DFT results

Compound  Space group  System  experiment  Functional  Remark  Calculated VBM–CBM gap [eV]
SmMn3Sb3  No. 63  -  -  hybrid DFT (HSE06)  4f levels left out  0.46
KNaPO3F  No. 11  -  -  DFT (r2SCAN)  -  4.90
KIn(OH)4  No. 5  -  -  hybrid DFT (HSE06)  -  5.03
BaTiN2  No. 129  -  -  hybrid DFT (HSE06)  -  1.72
Mg2BiI  No. 166  -  -  DFT (r2SCAN)  -  1.20
LiLa2FeO6  R-3  -  -  hybrid DFT (HSE06)  -  2.75
half-Heusler lithium zinc nitride  -  -  band gap 1.98 eV (photoacoustic spectroscopy)  rev-vdW-DF2  -  0.63
Na2Ag2Br3Cl  No. 123  -  -  DFT (PBEsol)  -  0.74
lithium fluoride  No. 136  -  LiF (Fm-3m): band gap 14.2 eV  hybrid DFT (HSE06)  -  9.84
half-Heusler LiMgAs  -  start: r²SCAN  -  GW (G0W0 from r2SCAN)  -  2.54
Mg2Al2PbC2  No. 164  spin polarization neglected  -  r2SCAN+rVV10  -  0.00
Ca3H(BH4)2As  No. 4  -  -  hybrid DFT (HSE06)  -  2.54
SrMn2Sb2  No. 164  -  -  hybrid DFT (HSE06)  -  0.87
Sr2HgMoO6  No. 12  -  -  hybrid DFT (HSE06)  -  2.43
Tl3NbS4  No. 217  -  band gap 2.58 eV  DFT (r2SCAN)  -  2.73
V2O5  Pmna  -  V2O5 (Pmmn): band gap 2.17 eV  r2SCAN+rVV10  -  1.75
Cu2ZnSiTe4  No. 31  -  Cu2ZnSiTe4 (stannite, I-42m): band gap 1.47 eV (300 K, direct)  HSE06 with spin-orbit coupling  -  0.99
LiPmCu2As2  No. 164  -  -  DFT (r2SCAN)  4f levels left out  0.00
Sr6CdH12Br2  No. 147  -  -  DFT (r2SCAN)  -  3.35
Hf3TcNi2Sb3  No. 156  -  -  DFT (r2SCAN)  -  0.00
KAsH2  No. 8  -  -  DD-r2SCANH with spin-orbit coupling  -  3.99
Rh2IrO6  C2/m  -  -  DFT (r2SCAN)  -  0.00
Li2ZnSe2  No. 156  -  -  DFT (r2SCAN)  -  2.05
Tl2HgGeSe4  No. 121  -  band gap 1.28 eV (tetragonal I-42m, 300 K, optical absorption)  HSE06 with spin-orbit coupling  -  0.95